Calculated properties

formula; space group; system; functional; remark; result; experiment
baria; F4̄3m; -; PBEsol; -; calculated minimum direct band gap 3.567 eV; BaO (NaCl type, Fm-3m): smallest direct gap 3.98 eV (single crystal, 2 K, direct gap at X point)
BaAuSeF; P4/nmm; -; PBEsol; -; hole effective mass (harmonic mean over directions) 0.421 m_0; -
Ni5Ag3; Cmmm; -; PET-OMat-S (machine-learned potential); -; "VRH shear modulus G 52.24 GPa; Hill-averaged Young's modulus 140.1 GPa; VRH Poisson's ratio 0.341; speed of sound (longitudinal, polycrystalline) 4.734 km s⁻¹; S-wave velocity of the polycrystalline material 2.327 km s⁻¹; ΘD (elastic) 328.6 K"; -
CaSi3Ge; Fmm2; -; PBEsol; -; K0 73 GPa; -
intermetallic MnRuPtAl; F4̄3m; -; mBEEF; -; heat of formation -0.78 eV/atom; -
chalcopyrite copper indium ditelluride; -; -1% biaxial strain in the (110) plane; r2SCAN; -; volume per atom 29.9 Å3/atom; unstrained CuInTe2 (I-42d): volume 29.33 Å³/atom (diffraction)
B2 CoFe; Pm-3m; -; HSE12s; without LO-TO splitting; ω_max(Γ) 280 cm⁻¹; -
intermetallic TaCuAl₂; P4/mmm; on the lattice of TaCuGa2; r2SCAN; -; "near-Fermi-level density of states (DOS, window half-width ≈ 0.2 eV) 0.244 states/eV per atom; mean Fermi speed 6.696 10⁵ m/s"; -
intermetallic ScZrCuZn; P4mm; on the lattice of ScZrAuZn; optB86b-vdW; -; "near-Fermi-level density of states (DOS, window half-width ≈ 0.2 eV) 1.279 states/eV per atom; mean Fermi speed 1.768 10⁵ m/s"; -
alpha-Sr₂CrO₄; I4/mmm; -; MVS; -; magnetic moment 0.29 Bohr magnetons per atom; -
Y₅SbBi₄; Immm; -; PBEsol; -; K0 61 GPa; -
hafnium(IV) telluride; P3̄m1; -; PBEsol; -; "density 8.362 g cm⁻³; avg. NN distance rNN 2.860 Å; average distance between Hf and its 6 nearest neighbours 2.860 Å"; -
Ba₂SH₂; P3̄m1; at 4.5 GPa; r2SCAN; -; "min. optical phonon freq. at Γ (imag. as negative) 80.00 cm⁻¹; mean clamped-ion dielectric constant 4.101; zero-frequency electronic refractive index (directional average) 2.025; Δn (ne − no) 0.009"; -
La2Ir2Zn; Immm; on the lattice of La2Ni2Zn; r2SCAN+rVV10; -; near-Fermi-level density of states (DOS, window half-width ≈ 0.2 eV) 0.672 states/eV per atom; -
barium lutetium oxide (Ba₃Lu₄O₉); R3; +1.5% uniaxial strain along [1-100], other dimensions held; PBEsol; without LO-TO splitting; ω_max(Γ) 657 cm⁻¹; -
molybdenum cobalt silicide (MoCo₃Si₄); R3; -; HSE06; -; "near-Fermi-level density of states (DOS, window half-width ≈ 0.2 eV) 0.255 states/eV per atom; VRH shear modulus G 113.6 GPa; Hill-averaged Young's modulus 289.9 GPa; C11 367.1 GPa; C12 124.0 GPa; C13 140.9 GPa"; -
potassium calcium zinc telluride (K₂CaZn₂Te₄); C2/m; -; r2SCAN; -; CBM effective mass 0.37 m_0; -
TiV2CN2; P3m1; on the lattice of TiW2CN2; PET-OMat-S (machine-learned potential); without LO-TO splitting; ω_max(Γ) 582 cm⁻¹; -
Co₆Zn₃Si₂Ge; Cmmm; +2% biaxial strain in the (001) plane, other dimensions held; PBEsol; -; "near-Fermi-level density of states (DOS, window half-width ≈ 0.4 eV) 0.600 states/eV per atom; strain energy per atom 11.59 meV/atom; mean in-plane stress σ∥ (positive = tensile) 7.873 GPa"; -
intermetallic Mg₂Zn₃Al; R3̄m; +0.8% biaxial strain in the (0001) plane; PET-OMAD-S (machine-learned potential); -; "strain energy per atom 0.773 meV/atom; mean in-plane stress σ∥ (positive = tensile) 0.942 GPa"; -
Ag2GaAlSe4; I-42m; -; PBEsol; doubtful: the gap is so narrow that the bands may be inverted; CBM effective mass 0.05 m_0; -
chalcopyrite magnesium germanium diphosphide; -; -; LDA; -; heat of formation -0.27 eV/atom; -
BaGa2Sn3; P6/mmm; -; SevenNet-0 (machine-learned potential); without LO-TO splitting; ω_max(Γ) 116 cm⁻¹; -
TiSnO4; I-4m2; +4.5% biaxial strain in the (001) plane, other dimensions held; r2SCAN; -; "strain energy per atom 58.55 meV/atom; mean in-plane stress σ∥ (positive = tensile) 14.84 GPa"; -
scandium silver telluride (ScAgTe₂); P3̄m1; -; evGW@r2SCAN; -; calculated band gap Eg 1.35 eV; -
TiAu2; I4/mmm; -2.4% biaxial strain in the (100) plane; mBEEF; -; magnetic moment 0.15 Bohr magnetons per atom; -
gold silver indium antimonide (Au₂AgInSb); P3m1; -; r2SCAN; -; "cell parameter a 4.312 Å; c 6.999 Å; density 10.88 g cm⁻³; avg. NN distance rNN 2.814 Å"; -
NbIr; P4/mmm; -; r2SCAN; -; near-Fermi-level density of states (DOS, window half-width ≈ 0.4 eV) 0.794 states/eV per atom; -
Lu2IrNi3; R-3m; on the lattice of Sc2IrNi3; PBEsol; without LO-TO splitting; ω_max(Γ) 341 cm⁻¹; -
intermetallic VAu₂; I4/mmm; -; HISS; not the ground state; calculated band gap Eg 0.00 eV; -
ordered Ga₀.₅Al₁.₅NP; P3m1; -; HSE06; -; volume per atom 15.3 Å3/atom; -
Heusler TiCo2Al; Fm-3m; -; r2SCAN+SOC; -; magnetic moment 0.25 Bohr magnetons per atom; saturation moment per atom 0.175 μB (L2_1)